InP (indium phosphide) [P42/mnm], (001) facet, 10.4 Å film
functional: HISS
computed smallest direct gap: 1.724 eV
measured: bulk InP (F-43m): band gap = 1.3 eV (300 K)

Mg3S2Se(100) surface [Immm], 5.6 Å film
functional: DFT (PBEsol)
computed smallest direct gap: 0.534 eV

K6O2Se [P-31m]
functional: r2SCAN meta-GGA
computed smallest direct gap: 1.154 eV

Cd2MgO4Zn(010) surface [C2/m], 7.9 Å film
functional: HSE06 hybrid DFT
computed smallest direct gap: 1.165 eV

LuYO4 [Cm], (010) surface, 3.6 Å film
functional: HSE06 hybrid DFT
computed smallest direct gap: 4.104 eV

PtS6SnTi [R3]
functional: HSE06+D3
computed smallest direct gap: 1.838 eV

CaCl2Cs2I2(100) surface [I4/mmm], 10.8 Å film
functional: HSE03
computed smallest direct gap: 4.545 eV

AgITe [C2/m]
functional: HISS+SOC
computed smallest direct gap: 1.143 eV

ordered Cd0.5Hg0.5S(100) surface [P-4m2], 14.5 Å film
functional: HISS
computed smallest direct gap: 2.004 eV

Ga6P5Sb(010) surface [Cm], 5.9 Å film
functional: HSE06 hybrid DFT
computed smallest direct gap: 0.442 eV

AlGeO3 [P-31m], (11-20) surface, 7.3 Å film
functional: r²SCAN+D3(BJ)-ATM
computed smallest direct gap: 3.006 eV

AcAsOZn(100) surface [P4/nmm], 4.1 Å film
functional: DFT (PBEsol)
computed smallest direct gap: 0.945 eV

14H polytype of lead iodide, 2D sheet, 1 layer
functional: HSE06 hybrid DFT
computed smallest direct gap: 3.657 eV
measured: PbI2 (R-3m): band gap = 2.98 eV (film, 1 layer, scanning tunnelling spectroscopy)

Ag2CdS3SeSi [Cm]
functional: WC
computed smallest direct gap: 1.006 eV

As3Pd2Sr3(110) surface [Cmcm], 8.1 Å film
functional: HSE06 hybrid DFT
remark: doubtful: the gap is so narrow that the bands may be crossed or inverted
computed smallest direct gap: 0.098 eV

At (astatine) [Cmce], 2D sheet, 4 layers
functional: r²SCAN+D3(BJ)
computed smallest direct gap: 0.946 eV